## PbMgYTaO$_6$ [F$\bar{4}$3m]
DFT (r2SCAN) results
volume: 12.4 Å³ per atom

## NiMo$_8$ [I4/mmm]
SG4 results
density of states within about 0.2 eV of the Fermi level: 1.080 states/eV per atom

## HgZn7S7Se [P3m1]
Stillinger-Weber (force field) results
shear modulus (Hill average): 22.42 GPa
Young's modulus (Hill average): 61.27 GPa
elastic constant C11: 101.3 GPa
elastic constant C12: 58.65 GPa
elastic constant C13: 62.83 GPa
elastic constant C33: 120.8 GPa

## Ag4Sn [C2/m]
DFT (PBEsol) results
formation energy: -0.03 eV per atom

## SrIr2SiGe [I4mm]
DFT (PBEsol) results
volume: 18.0 Å³ per atom

## MgCrF$_5$ [C2/c]
hybrid DFT (HSE06) results
volume: 12.1 Å³ per atom

## 3R-calcium digermanide
DFT-LDA results
elastic Debye temperature: 360.5 K

## SrWAs$_3$ [C2/m]
vdW-DF-cx results
remark: doubtful: it includes the strain energy of another functional's geometry
formation energy: -0.14 eV per atom

## wurtzite cadmium monosulfide, +0.5% uniaxial strain along [1-100]
PET-OMAD-S (machine-learned potential) results
energy relative to the unstrained cell: 0.088 meV/atom
uniaxial stress, positive in tension: 0.232 GPa

## tetragonal strontium tungsten oxide, -3.6% biaxial strain in the (110) plane
PET-OMAD-S (machine-learned potential) results
volume: 13.8 Å³ per atom

## GeSi$_8$C [R3m]
DFT-LDA results
volume: 17.8 Å³ per atom

## orthorhombic stannous selenide [Pnma], +3.38% shear strain between [010] and [001]
hybrid DFT (HSE06) results
computed smallest direct gap: 1.396 eV
experimental value: unstrained SnSe (orthorhombic layered Pmcn, Pnma): smallest direct gap 1.05 eV (300 K, polarised white-light reflection/transmission)

## TiNi$_5$ [C2/m]
DFT (r2SCAN) results
density of states within about 0.2 eV of the Fermi level: 1.017 states/eV per atom
energy relative to the Cmmm structure: 14.41 meV/atom

## Mn$_2$Pt$_{10}$AsP [I4/mmm], no spin
DFT (PBEsol) results
computed band gap: 0.00 eV

## HfS [I41md]
DFT (r2SCAN) results
computed smallest direct gap: 0.199 eV

## AuHg2InS4 [Pmn21]
hybrid DFT (HSE06) results
computed band gap: 1.71 eV

## Ba$_3$TaTi$_2$O$_9$ [P$\bar{3}$m1]
MACE-MPA-0 (machine-learned potential) results
shear modulus (Hill average): 90.57 GPa
Young's modulus (Hill average): 227.8 GPa
elastic constant C11: 282.9 GPa
elastic constant C12: 97.68 GPa
elastic constant C13: 88.25 GPa
elastic constant C33: 293.6 GPa

## B6NAs5 [Pmm2]
DFT (PBEsol) results
remark: doubtful: the gap is so narrow that the bands may be inverted
hole mass (harmonic mean over directions): 0.239 m_e

## Cr$_4$AlGa [P4/nmm]
hybrid DFT (HSE06) results
computed band gap: 0.00 eV

## In$_4$GaP$_3$As$_2$ [Imm2], +2% biaxial strain in the (001) plane, other dimensions held
hybrid DFT (HSE06) results
mean distance to the nearest neighbour: 2.540 Å
shortest distance from Ga to its first shell of neighbours: 2.416 Å
longest distance from Ga to its first shell of neighbours: 2.498 Å

## BaTiAs$_2$ [P6$_3$/mmc]
DFT (r2SCAN) results
volume: 24.7 Å³ per atom

## Hf$_6$WSi [Pm$\bar{3}$]
PET-OMAD-S (machine-learned potential) results
longitudinal speed of sound in a polycrystal: 3.628 km/s
transverse speed of sound in a polycrystal: 1.815 km/s
elastic Debye temperature: 225.4 K

## Al$_2$Ga$_2$BP$_5$ [R3m], R3m order with 43% unlike pairs
hybrid DFT (HSE06) results
volume: 18.6 Å³ per atom

## Bi2WO6 [C2/m]
hybrid DFT (HSE06) results
computed band gap: 3.10 eV